C18H18ClN3O4 (P1): theory against experiment

### Volume
| source | value | notes |
|---|---|---|
| r2SCAN+rVV10 | 9.53 Å³/atom | calculated |
| measured | 9.96 Å³/atom | 120 K, diffraction |